formula & symmetry & system & theory & remark & result & measured \\
\hline
trigonal TaNbInC & P-3m1, #164 & - & DFT-HSE06 & - & V/N 15.5 Å³/atom & - \\
tetragonal YAgS2 & P-42_1m, #113 & - & evGW0@r2SCAN & - & theoretical direct band gap 2.389 eV & - \\
tetragonal Fe2Pd3Au & P4/mmm, #123 & - & r2SCAN+SOC & - & electronic DOS in a window of about ±0.2 eV centered on the Fermi energy 0.705 states/eV per atom; largest atomic spin magnetic moment 3.292 Bohr magnetons; max. abs. orbital moment on a single atom 0.060 Bohr magnetons & - \\
orthorhombic Sr4Au4As3P & Imm2, #44 & -0.5% isotropic strain within the (001) plane & DFT-HSE06 & - & unit-cell parameter a 6.130 angstrom; unit cell dimension b 12.97 angstrom; c 7.855 angstrom; ρ 7.414 g/cc; average distance from each atom to its closest neighbor 2.686 angstrom; smallest first-neighbour distance of arsenic 2.493 angstrom & - \\
orthorhombic RbNa2H3 & Immm, #71 & - & DFT (LDA) & doubtful & electron effective mass 0.60 m_0 & - \\
trigonal Sn3SeS5 & P3m1, #156 & +0.75% isotropic strain within the (0001) plane & rVV10 & - & energy difference ΔE with respect to the unstrained lattice 1.034 meV atom⁻¹; half-trace of the in-plane stress tensor (compression negative) 0.904 GPa & - \\
PbSi4GeC4 & Cm & - & DFT-r2SCAN & - & ρ 5.433 g/cc; average distance from each atom to its closest neighbor 1.966 angstrom; unit-cell parameter a 17.54 angstrom; unit cell dimension b 3.281 angstrom; c 4.847 angstrom; ∠(a, c) of the conventional cell 105.2 deg & - \\
monoclinic Sc3Co6ZnIn2 & C2/m, #12 & - & DFT (LDA) & - & electronic DOS in a window of about ±0.4 eV centered on the Fermi energy 0.839 states/eV per atom & - \\
PtO2 & P63mc & +2% biaxial strain in the (0001) plane, other dimensions held & B3LYP & - & theoretical direct band gap 3.815 eV & - \\
monoclinic Ta2O5 (tantalum pentoxide) & C2/m, #12 & - & DFT-r2SCAN & doubtful: a label or description may not fit the structure that was computed & average high-frequency dielectric constant 3.536 & Ta2O5 (phase not stated): electronic permittivity 4.84 (from refractive index squared) \\
AgInTe2 & C2/m & - & DFT-HSE06 & - & V/N 27.2 Å³/atom & AgInTe2 (I-42d): volume 33.02 Å³/atom (diffraction) \\
monoclinic Pb3S2Br2 & C2/m, #12 & - & DFT-r2SCAN & - & average high-frequency dielectric constant 6.566; long-wavelength index of refraction (isotropic average) 2.562 & - \\
rhombohedral Y2InP & R-3m, #166 & - & DFT-PBEsol & - & V/N 25.3 Å³/atom & - \\
monoclinic InGa2Te2Se & Cm, #8 & under biaxial strain of +3% in the (001) plane, other dimensions fixed & r2SCAN+D3(BJ) & - & average distance from each atom to its closest neighbor 2.578 angstrom; smallest first-neighbour distance of selenium 2.468 angstrom; maximum distance from Se to its first-shell neighbors 2.686 angstrom & - \\
tetragonal Rb2MnF5Br & I4mm, #107 & - & DFT-HSE06 & - & net magnetic moment μ 0.33 μB/atom & - \\
HgSe & P3221 & -1.5% uniaxial strain along [1-100] & DFT-HSE06 & - & theoretical band-gap energy 2.05 eV & unstrained HgSe (F-43m): band gap 0.0 eV (zero-gap material) \\
orthorhombic Pt3Mg & Cmmm, #65 & - & DFT-PBEsol & - & K_0 215 GPa & - \\
half-Heusler LiAlGe & - & - & DFT (LDA) & - & electronic DOS in a window of about ±0.2 eV centered on the Fermi energy 0.031 states/eV per atom; Hill-averaged shear modulus G_H 54.32 GPa; E_VRH 127.0 GPa; elastic stiffness c11 126.8 GPa; elastic stiffness c12 32.57 GPa; elastic stiffness c44 59.72 GPa & - \\
rhombohedral Cs3K2AuSb2 & R-3m, #166 & - & DFT-r2SCAN & - & ρ 4.603 g/cc; average distance from each atom to its closest neighbor 3.319 angstrom; unit-cell parameter a 6.250 angstrom; c 29.35 angstrom; average distance from the Au site to its 2 nearest neighbors 2.676 angstrom & - \\
Cs2ScAlTe4 & C2 & +1% biaxial strain in the (001) plane & DFT-PBEsol & - & min. optical phonon freq. at Γ (imag. as negative) 24.44 cm⁻¹; average high-frequency dielectric constant 4.977; long-wavelength index of refraction (isotropic average) 2.231 & - \\
monoclinic Ca2HfZrP4 & P2/m, #10 & - & DFT-PBEsol & - & average distance from the Ca site to its 6 nearest neighbors 2.831 angstrom & - \\
monoclinic FePtNi10 & C2/m, #12 & - & DFT-r2SCAN & without LO-TO splitting & top zone-centre optical mode 287 cm⁻¹ & - \\
orthorhombic Ti3NbPd8 & Immm, #71 & - & WC & doubtful: it includes the strain energy of another functional's geometry & enthalpy of formation -0.59 eV/atom & - \\
triclinic Ag2InAlS2Se2 & P1, #1 & - & DFT-PBEsol & without LO-TO splitting & top zone-centre optical mode 415 cm⁻¹ & - \\
tetragonal ZrNi2Si2 & I4/mmm, #139 & - & mBEEF & - & electronic DOS in a window of about ±0.2 eV centered on the Fermi energy 0.511 states/eV per atom & - \\
In5GaP4Sb2 & C222 & +0.5% uniaxial strain along [010] & MACE-MPA-0 (machine-learned potential) & - & min. optical phonon freq. at Γ (imag. as negative) 45.98 cm⁻¹ & - \\
tetragonal CaZnGeSe4 & I-4, #82 & - & DFT-PBEsol & - & K_0 21 GPa & - \\
rhombohedral TaNbCuAl3 & R3m, #160 & - & DFT-r2SCAN & without LO-TO splitting & top zone-centre optical mode 550 cm⁻¹ & - \\
tetragonal ScGa3Al2N6 & P-4m2, #115 & - & DFT-PBEsol & - & Hill-averaged shear modulus G_H 78.39 GPa; E_VRH 205.8 GPa; elastic stiffness c11 347.5 GPa; elastic stiffness c12 56.29 GPa; elastic stiffness c13 146.5 GPa & - \\
trigonal Al6P2AsSb3 & P3m1, #156 & - & SevenNet-l3i5 (machine-learned potential) & - & K_0 61 GPa & - \\
2H-tungsten disulfide & - & uniaxial strain ε = -4.5% along [1-100] & PET-OMAD-S+D3(BJ) (machine-learned potential) & - & V/N 16.1 Å³/atom & unstrained WS2 (P63/mmc): volume 17.68 Å³/atom (diffraction) \\
monoclinic BaMnSO & P2_1/m, #11 & under biaxial strain of +2% in the (010) plane, other dimensions fixed & DFT-HSE06 & - & theoretical band-gap energy 3.20 eV & - \\